Simulation summary

TaMn₆Al₃As₃ (P6̄m2), under biaxial strain of -3.6% in the (0001) plane, other dimensions fixed / MACE-MPA-0 (machine-learned potential) / strain energy per atom 23.90 meV per atom / average in-plane normal stress (+ tensile, − compressive) -8.713 GPa
BaPbZr₂O₆ (Pm) / HSE06@PBE / computed lowest direct band-gap energy E_dir 5.071 eV
HfSSe (R3m), +2% uniaxial strain along [1-100] / DFT-PBE / cell volume per atom 25.1 Å3/atom
ordered BaHf₀.₅Zr₀.₅O₃ (P4/mmm) / DFT-PBEsol / cell volume per atom 14.5 Å3/atom
MgCl₂ (P4₂/mnm) / PET-MAD-S 1.6+D3(BJ) (machine-learned potential) / cell volume per atom 21.4 Å3/atom; vs lab value: MgCl2 (P-3m1): volume 22.68 Å³/atom (diffraction)
trigonal Se (P3₁21) / rVV10 (remark: without LO-TO splitting) / highest optical phonon frequency at Γ 193 cm^-1; vs lab value: highest zone-centre phonon 237 cm⁻¹ (trigonal, A1 mode, Raman scattering)
CrMoN2 (P-3m1) / DFT (LDA) (remark: doubtful) / electronic density of states near the Fermi level (within about 0.2 eV) 0.681 states/eV per atom / mean Fermi speed 4.364 10⁵ m/s
Ta₅VC₆ (C2/m) / DFT-PBEsol / ρ_calc 13.34 g/cc / average nearest-neighbor distance ⟨d_NN⟩ 2.182 Å / a-axis lattice constant 5.390 Å / b-axis length 9.347 Å / lattice parameter c 5.387 Å / interaxial angle β in the conventional cell 109.5 degrees